Q: What does GGA-PBEsol give for AgPt2SnSr (I-4m2, no. 119) (fixed SrMgPt2Sn cell)?
A: The D(E) averaged from about 0.2 eV below to about 0.2 eV above E_F is 0.491 states/eV per atom, the direction-averaged Drude plasma frequency is 5.083 eV, the ħω_p,ab is 5.219 eV, the intraband plasma frequency ω_p (E ∥ c) is 4.799 eV, the directionally averaged resistivity–mean free path product is 13.53 10⁻¹⁶ Ω m² and the basal-plane ρλ is 12.74 10⁻¹⁶ Ω m².

Task: estimate the GGA-PBEsol result for Br4Cs2InNa (P2/m, no. 10).
Answer: directionally averaged hole effective mass (harmonic mean) 0.968 m0, shear modulus (VRH average) 6.49 GPa, Hill Young's modulus E_H 17.15 GPa, Poisson's ratio from the Hill-averaged bulk and shear moduli 0.321 and longitudinal sound speed in the polycrystalline material 2.492 km/s

Q: What does HSE give for LiOsPbTa (F-43m, no. 216)?
A: The calculated E_g (direct) is 1.994 eV.

Task: estimate the r²SCAN result for ordered In0.6Al0.4As (R3m, no. 160) (+4.5% [0001] uniaxial strain).
Answer: lowest Γ-point phonon frequency excluding acoustic modes (imaginary reported as negative) 35.98 cm⁻¹

In experiments on unstrained ZnWO4 (P2/c), the refractive index is 2.19 (single crystal, at 633 nm).
Q: What does HSE06+BSE give for wolframite-type zinc tungstate (-1% [010] uniaxial strain)?
A: The binding energy E_b of the lowest-energy direct exciton is 0.425 eV, the photon energy of the first optically allowed exciton resonance is 4.145 eV and the n at 589 nm including e–h interaction is 2.336.

Q: What does PET-MAD-S 1.6 (machine-learned potential) give for ordered Hf0.5Ti0.5MoN2 (P2/m, no. 10)?
A: The lowest Γ-point phonon frequency excluding acoustic modes (imaginary reported as negative) is -116.5 cm⁻¹.

Measurements on SrTiO3 (Pm-3m) find an electronic permittivity of 6.2 (square of refractive index) and a refractive index of 2.49 (average index). Measurements on SrTiO3 (phase not stated) find a size of the birefringence of 0.001 (single crystal, 99% 18O-substituted, ferroelectric, approximate low-temperature maximum, zero field, rotating analyzer).
Task: estimate the r²SCAN result for SrTiO3 (R3c).
Answer: lowest Γ-point phonon frequency excluding acoustic modes (imaginary reported as negative) 23.85 cm⁻¹, mean high-frequency relative permittivity 5.489, long-wavelength refractive index n_∞ averaged over polarisation directions 2.343 and n_e − n_o -0.030

Task: estimate the SevenNet-l3i5 (machine-learned potential) result for La2MgO6Si (R-3, no. 148).
Answer: volume per atom 11 Å³ per atom

Task: estimate the LDA result for InO (I4/mmm).
Answer: calculated bandgap energy 0.5 eV

Q: What does HSE give for AgCuS2Tl2 (P-4m2, no. 115)?
A: The calculated bandgap energy is 1.0 eV.

Task: estimate the HSE result for AuCu5 (P-62m, no. 189) (fixed AuZn5 cell).
Answer: lowest Γ-point phonon frequency excluding acoustic modes (imaginary reported as negative) 70.69 cm⁻¹

Experimentally, K0.5Na0.5NbO3 (alloy, Amm2) has an electronic permittivity of 4.8 (99% dense, 295 K, oscillator fit to infrared reflectivity and THz spectra). Experimentally, K0.5Na0.5NbO3 (alloy, Amm2) has a refractive index of 2.247 (film, at 670 nm, in the basal plane, 298 K, waveguide refractometry).
Task: estimate the GGA-PBEsol result for ordered K0.5Na0.5NbO3 (Pm, no. 6).
Answer: lowest Γ-point phonon frequency excluding acoustic modes (imaginary reported as negative) 19.93 cm⁻¹, mean high-frequency relative permittivity 5.465 and long-wavelength refractive index n_∞ averaged over polarisation directions 2.338

Q: What does SevenNet-l3i5 (machine-learned potential) give for CsNdSe2 (R-3m, no. 166)?
A: The formation enthalpy is -1.7 eV atom⁻¹.

Task: estimate the HSE06+BSE result for NaLiGeF6 (P312).
Answer: binding energy E_b of the lowest-energy direct exciton 3.220 eV, photon energy of the first optically allowed exciton resonance 6.368 eV and n at 589 nm including e–h interaction 1.451

Q: What does HSE give for GeIrPt (F-43m, no. 216)?
A: The c44 is 65.16 GPa, the Poisson's ratio from the Hill-averaged bulk and shear moduli is 0.339, the longitudinal sound speed in the polycrystalline material is 4.660 km/s, the transverse acoustic velocity v_T in polycrystalline form is 2.298 km/s and the θ_D from the mean sound velocity is 305.8 K.

Q: What does MACE-MPA-0 (machine-learned potential) give for AlCo4Nb (F-43m, no. 216) (+1.5% [001] uniaxial strain)?
A: The volume per atom is 12 Å³ per atom.

Q: What does AM05 give for ordered Mg0.25Cd0.75S0.75Se0.25 (P3m1, no. 156) (ε_biax = +2.4% in the (0001) plane)?
A: The calculated E_g (direct) is 1.145 eV.

Task: estimate the HSE result for Ir4P4TeS3 (R3).
Answer: volume per atom 16 Å³ per atom

Task: estimate the LDA result for Ta6Zn2AlIn3 (I4mm).
Answer: D(E) averaged from about 0.4 eV below to about 0.4 eV above E_F 0.436 states/eV per atom

Q: What does GGA-PBEsol give for KBa2ReO6 (Fm-3m)?
A: The electron effective mass is 0.84 m0.

Task: estimate the HSE result for Nb5Sn (Cmmm, no. 65).
Answer: D(E) averaged from about 0.2 eV below to about 0.2 eV above E_F 0.631 states/eV per atom

Task: estimate the r²SCAN result for Ir3La4Ni (Pm, no. 6).
Answer: volume per atom 29 Å³ per atom

Task: estimate the GGA-PBEsol result for ordered Cs0.5RbNa1.5Sb (R-3m, no. 166).
Answer: compression modulus 11 GPa

Task: estimate the SevenNet-0 (machine-learned potential) result for Au5W (R32, no. 155).
Answer: c11 240.1 GPa, c12 181.8 GPa, c13 148.9 GPa, c33 143.3 GPa and c44 0.34 GPa